Calculated properties

Formula	Symmetry	System	Functional	Remark	Result	experiment
PtO2	-	ultrathin sheet, bilayer, 180° twist, O above subsurface O	PBE+D3(BJ)	-	electron affinity 5.47 eV	-
Li4Cu2GeSb	P-4m2	1 + 1 superlattice	MACE-MPA-0 (machine-learned potential)	-	bulk elastic modulus 57 GPa	-
fct PtFe	-	-	PW91	-	net magnetic moment μ 1.68 μB/atom	net moment = 1.7 μB/atom
NaBiTe2	P3m1, No. 156	-	r2SCAN	-	volume 41.2 A^3/atom	-
Ga2SbAs	P-4m2	2 + 2 superlattice	PET-OMAD-S (machine-learned potential)	-	bulk elastic modulus 55 GPa	-
Co6NiPd	Pmm2, No. 25	superlattice with 1/1 periodicity	r2SCAN+rVV10	-	computed energy band gap 0.00 eV	-
TaMoW6	R-3m, No. 166	superlattice with 2/2 periodicity	revTPSS	-	computed energy band gap 0.00 eV	-
ordered BaTe0.25Se0.75	Pm-3m, No. 221	-	revTPSS	-	electron effective mass m* 0.40 m_0	-
La2SbF2Br	P4mm	-	revPBE+D3(BJ)	doubtful: it includes the strain energy of another functional's geometry	formation energy from the elements -2.65 eV atom⁻¹	-
Mo2SSe2Te	Pm, No. 6	-	r2SCAN+D3(BJ)	-	average distance between Mo and its 6 nearest neighbours 2.545 Å	-
LaTeCl	Pnma, No. 62	-	GW (G0W0@PBE)	-	computed energy band gap 1.84 eV	-
NiAs-type NiBi	P63/mmc	-	optB88-vdW	-	volume 19.9 A^3/atom	-
anatase HfO2	I4_1/amd, No. 141	-	PBE	-	computed energy band gap 4.68 eV	HfO2 (phase not stated): band gap = 6.0 eV (gate oxide)
K4Cl2IBr	P2/m, No. 10	superlattice with 3/3 periodicity	PBE	-	reciprocal of the direction-averaged inverse hole effective mass 2.541 m_0	-
InGaPBi	P3m1, No. 156	-	LDA	-	formation energy from the elements 0.04 eV atom⁻¹	-
TiMoN2	P-6m2, No. 187	-	PBE	-	near-Fermi-level density of states (DOS, window half-width ≈ 0.4 eV) 0.496 states/eV per atom	-
NbMo3	R-3m, No. 166	-	PW91	-	near-Fermi-level density of states (DOS, window half-width ≈ 0.4 eV) 0.555 states/eV per atom	-
Mn2Ni2SeSTe2	P3m1, No. 156	superlattice with 1/1 periodicity	revTPSS	doubtful: it includes the strain energy of another functional's geometry	formation energy from the elements -0.23 eV atom⁻¹	-
SnSb2Te4	-	ultrathin sheet, parallel bilayer, Te-on-Sb stacking	rVV10	-	computed Eg^dir 0.421 eV	-
CuPt	P4/mmm, No. 123	superlattice with 1/1 periodicity	r2SCAN	-	volume 13.6 A^3/atom	-
La2Pt4AlGeSi2	P2_1/m, No. 11	superlattice with 2/2 periodicity	PBE	-	formation energy from the elements -1.08 eV atom⁻¹	-
SnBiSbS4	-	ultrathin sheet, bilayer, parallel stacking, S over S	rev-vdW-DF2	-	lattice parameter a 3.991 Å; average nearest-neighbor distance 2.783 Å; thickness excluding van der Waals radii 23.63 Å; vertical separation of the two layer centers 13.61 Å	-
In2Ga2Sb3As	Pm, No. 6	superlattice with 2/2 periodicity	SCAN	doubtful: it includes the strain energy of another functional's geometry	formation energy from the elements -0.14 eV atom⁻¹	-
CuAu-ordered GaP0.5As0.5	-	-	GLLB-SC	doubtful	electron effective mass m* 0.10 m_0	-
cubic LaAlO3	-	-	mBJ	doubtful	electron effective mass m* 8.55 m_0	-
GaS	-	ultrathin sheet, two monolayers stacked with a 180° twist, sulfur above gallium	PBE+D3(BJ)	-	electron affinity 3.91 eV	-
GeBiSbS4	-	ultrathin sheet, two monolayers stacked with a 180° twist, sulfur above germanium	rev-vdW-DF2	-	lattice parameter a 3.897 Å; average nearest-neighbor distance 2.679 Å; thickness excluding van der Waals radii 22.93 Å; vertical separation of the two layer centers 12.86 Å	-
TiNbCu2Al4	P-4m2, No. 115	-	PBEsol	-	volume 14.8 A^3/atom	-
PtSSe	-	sheet, two layers, parallel, S over Pt	PBE+D3(BJ)	-	bilayer E_bind per unit area 0.436 J/m²	-
CoPtSi2	P4mm, No. 99	-	WC	doubtful	near-Fermi-level density of states (DOS, window half-width ≈ 0.4 eV) 0.480 states/eV per atom	-
WVS2Te2	P3m1	-	PBE+D3(BJ)	-	volume 20.1 A^3/atom	-
Co2PdPtNi2	P3m1, No. 156	superlattice with 1/1 periodicity	r2SCAN	-	net magnetic moment μ 0.98 μB/atom	-